DFT results

Task: estimate the HSEsol result for a 2D slab of 2H-cadmium(II) iodide (4L).
Answer: calculated band gap 3.22 eV
As measured, CdI2 (P-3m1) has a band gap of 3.48 eV (an indirect gap, at 77 K, by optical absorption, on a single crystal).

Q: What does LDA give for Rb2AgBiBr6 (space group #123)?
A: The calculated band gap is 0.00 eV.

Q: What does PBEsol give for a (11-20)-oriented SiC3 surface (space group #160) (8.5 Å thin film)?
A: The calculated band gap is 0.00 eV.

Task: estimate the PBE result for a (11-20)-oriented lithium gallium sulfide surface (space group #160) (9.0 Å thin film).
Answer: calculated band gap 1.91 eV
In the lab, bulk LiGaS2 (orthorhombic Pna21) shows a band gap of 4.15 eV (single crystal, optical absorption).

Task: estimate the HSEsol result for ScGaAlN3 (space group #44).
Answer: calculated band gap 2.88 eV

Task: estimate the r2SCAN result for Au5CuSn6 (space group #148).
Answer: calculated band gap 0.00 eV

Task: estimate the r2SCAN+rVV10 result for ordered Si0.375Ge0.625 (space group #215).
Answer: calculated band gap 0.59 eV

Task: estimate the PBE result for SrCuNiAs2 (space group #119).
Answer: calculated band gap 0.00 eV